Calculated properties

[r2SCAN] HfSiW (P3m1, trigonal): elastic stiffness c13 = 143.8 GPa, elastic stiffness c33 = 263.2 GPa, elastic stiffness c44 = 90.12 GPa, Hill-averaged Poisson ratio = 0.404, polycrystalline longitudinal sound velocity = 4.141 km s⁻¹, transverse wave speed cT in a polycrystalline solid = 1.665 km s⁻¹
[r2SCAN] InN2Ti (P4/mmm, tetragonal): elastic stiffness c13 = 157.6 GPa, elastic stiffness c33 = 294.7 GPa, elastic stiffness c44 = 112.0 GPa, Hill-averaged Poisson ratio = 0.281, polycrystalline longitudinal sound velocity = 7.285 km s⁻¹, transverse wave speed cT in a polycrystalline solid = 4.023 km s⁻¹
[revPBE] hcp aluminium (P6_3/mmc, hexagonal): elastic stiffness c13 = 49.85 GPa, elastic stiffness c33 = 116.2 GPa, elastic stiffness c44 = 13.76 GPa, Hill-averaged Poisson ratio = 0.359, polycrystalline longitudinal sound velocity = 6.348 km s⁻¹, transverse wave speed cT in a polycrystalline solid = 2.975 km s⁻¹ [observed: Al (Fm-3m): Poisson's ratio = 0.33 (>99.5% pure), longitudinal speed of sound = 6300 m/s, or 6.3 km/s (typical value), transverse speed of sound = 3111 m/s (isotropic, derived from tabulated elastic moduli)]
[PBEsol] B6Sb (R-3m): elastic stiffness c13 = 52.66 GPa, elastic stiffness c33 = 306.7 GPa, elastic stiffness c44 = 133.0 GPa, Hill-averaged Poisson ratio = 0.178, polycrystalline longitudinal sound velocity = 8.985 km s⁻¹, transverse wave speed cT in a polycrystalline solid = 5.621 km s⁻¹
[r2SCAN] tungsten mononitride (P6_3mc, hexagonal): elastic stiffness c13 = 255.1 GPa, elastic stiffness c33 = 685.9 GPa, elastic stiffness c44 = 63.24 GPa, Hill-averaged Poisson ratio = 0.401, polycrystalline longitudinal sound velocity = 5.406 km s⁻¹, transverse wave speed cT in a polycrystalline solid = 2.202 km s⁻¹
[revPBE] trigonal tellurium (remark: doubtful: it relaxed to a cell whose proportions differ from the given one's by over 8%): elastic stiffness c13 = 10.57 GPa, elastic stiffness c33 = 49.26 GPa, elastic stiffness c44 = 19.04 GPa, Hill-averaged Poisson ratio = 0.161, polycrystalline longitudinal sound velocity = 1.982 km s⁻¹, transverse wave speed cT in a polycrystalline solid = 1.259 km s⁻¹ [observed: C13 = 25 GPa (trigonal, single crystal), C33 = 72 GPa, C44 = 32.7 GPa (trigonal, single crystal, 298 K), Poisson's ratio = 0.33 (hexagonal), longitudinal speed of sound = 2610 m/s, or 2.61 km/s, transverse speed of sound = 1.41 km/s (polycrystal, 98% dense, ultrasonic pulse-echo)]
[PBE+D3(BJ)] F2I2KY (R3m, rhombohedral): elastic stiffness c13 = 11.94 GPa, elastic stiffness c33 = 42.11 GPa, elastic stiffness c44 = 10.35 GPa, Hill-averaged Poisson ratio = 0.354
[PBEsol] AlAsB2P2 (I-4m2, tetragonal): elastic stiffness c13 = 74.41 GPa, elastic stiffness c33 = 247.8 GPa, elastic stiffness c44 = 98.87 GPa
[PBEsol] B6N5P (R3, rhombohedral): elastic stiffness c13 = 67.38 GPa, elastic stiffness c33 = 811.7 GPa, elastic stiffness c44 = 250.4 GPa, Hill-averaged Poisson ratio = 0.144, hardness (Vickers, empirical estimate) = 44.66 GPa, polycrystalline longitudinal sound velocity = 14.52 km s⁻¹
[rev-vdW-DF2] ordered CuS0.5Se0.5 (P4mm, tetragonal): elastic stiffness c13 = 21.84 GPa, elastic stiffness c33 = 47.71 GPa, elastic stiffness c44 = 5.39 GPa, Hill-averaged Poisson ratio = 0.342
[PBEsol] AlBaLaO4 (I4mm, tetragonal): elastic stiffness c13 = 104.2 GPa, elastic stiffness c33 = 233.8 GPa, elastic stiffness c44 = 63.33 GPa, Hill-averaged Poisson ratio = 0.291, polycrystalline longitudinal sound velocity = 6.094 km s⁻¹, transverse wave speed cT in a polycrystalline solid = 3.310 km s⁻¹
[PBE] Co3Li2O8Ta (R-3m, rhombohedral): elastic stiffness c13 = 79.89 GPa, elastic stiffness c33 = 235.7 GPa, elastic stiffness c44 = 54.41 GPa, Hill-averaged Poisson ratio = 0.298, polycrystalline longitudinal sound velocity = 6.083 km s⁻¹, transverse wave speed cT in a polycrystalline solid = 3.264 km s⁻¹